{"compound": "MnNaO2", "space_group": "No. 13", "method": "GGA-PBEsol", "volume [Å³/atom]": 11, "measured": "MnNaO2 (C2/m): volume 10.70 Å³/atom (diffraction)"}
{"compound": "NbS8Ta3", "space_group": "No. 166", "method": "HSE06+D3(BJ)", "volume [Å³/atom]": 18}
{"compound": "MoRu2Ti3", "space_group": "No. 123", "method": "GGA-PBEsol", "remark": "without LO-TO splitting", "highest zone-center phonon frequency [cm-1]": 348}
{"compound": "Nb2TaW3", "space_group": "No. 10", "method": "HSE", "calculated band gap [eV]": 0.0}
{"compound": "MnIn4", "space_group": "Im-3m", "method": "GGA-PBEsol", "formation energy [eV/atom]": 0.0}
{"compound": "BaBr6CsKMn", "space_group": "No. 156", "method": "DFT-LDA", "net magnetic moment [μB/atom]": 0.5}
{"compound": "InGaO3", "space_group": "R32", "method": "GGA-PBEsol", "remark": "without LO-TO splitting", "highest zone-center phonon frequency [cm-1]": 622}
{"compound": "MgO5TiZr", "space_group": "No. 36", "method": "rigid-ion Morse (force field)", "volume [Å³/atom]": 13}
{"compound": "CoTa5", "space_group": "No. 123", "method": "HSE", "volume [Å³/atom]": 17}
{"compound": "Au2Cs2Te4Th", "space_group": "No. 12", "method": "MS0", "formation energy [eV/atom]": -1.0}
{"compound": "C4GePbSi4", "space_group": "No. 8", "method": "optB88-vdW", "remark": "doubtful: it includes the strain energy of another functional's geometry", "formation energy [eV/atom]": 0.3}
{"compound": "Au2HfMg", "space_group": "No. 225", "method": "HSE", "calculated band gap [eV]": 0.0}
{"compound": "Ge3N4O2Ti", "space_group": "No. 1", "method": "GGA-PBEsol", "bulk modulus [GPa]": 74}
{"compound": "AlCu8", "space_group": "No. 139", "method": "GFN1-xTB (tight binding)", "volume [Å³/atom]": 14}
{"compound": "As2GaIn3P2", "space_group": "No. 38", "method": "PET-MAD-S 1.6 (machine-learned potential)", "lowest optical phonon at the zone centre (negative if imaginary) [cm⁻¹]": 47.37}
{"compound": "RhNiHg2", "space_group": "P4/mmm", "method": "DFT-LDA", "lowest optical phonon at the zone centre (negative if imaginary) [cm⁻¹]": 42.57}
{"compound": "Cr6N2PdPt", "space_group": "No. 225", "method": "DFT-LDA", "bulk modulus [GPa]": 320}
{"compound": "MoPtNi2", "space_group": "I4/mmm", "method": "GGA-PBEsol", "elastic constant C13 [GPa]": 220.3, "elastic constant C33 [GPa]": 330.6, "elastic constant C44 [GPa]": 155.9, "Drude plasma energy (mean over directions) [eV]": 4.949, "Drude plasma energy (in the basal plane) [eV]": 5.719, "resistivity times mean free path, ρλ (mean over directions) [10⁻¹⁶ Ω m²]": 8.505}
{"compound": "SSeZr", "space_group": "No. 164", "system": "same cell size and shape as PtSSe", "method": "r2SCAN+D3(BJ)", "lowest optical phonon at the zone centre (negative if imaginary) [cm⁻¹]": 65.66}
{"compound": "AlCdSbSe", "space_group": "No. 160", "method": "PET-OMAD-S (machine-learned potential)", "remark": "without LO-TO splitting", "highest zone-center phonon frequency [cm-1]": 337}
{"compound": "Pt2Si", "space_group": "I4/mmm", "method": "AM05", "volume [Å³/atom]": 15, "measured": "volume 15.49 Å³/atom (diffraction)"}
{"compound": "Ge2SSe2Te", "space_group": "No. 156", "method": "DFT-LDA", "formation energy [eV/atom]": -0.1}
{"compound": "CGe2Si5", "space_group": "No. 156", "method": "r²SCAN", "lattice constant a [Å]": 3.713, "lattice constant c [Å]": 12.37, "density [g/cm³]": 3.348, "mean distance to the nearest neighbour [Å]": 2.226, "shortest distance from C to its first shell of neighbours [Å]": 2.016, "longest distance from C to its first shell of neighbours [Å]": 2.227}
{"compound": "Al4NAs2P", "space_group": "R3m", "method": "PET-OMat-S (machine-learned potential)", "volume [Å³/atom]": 19}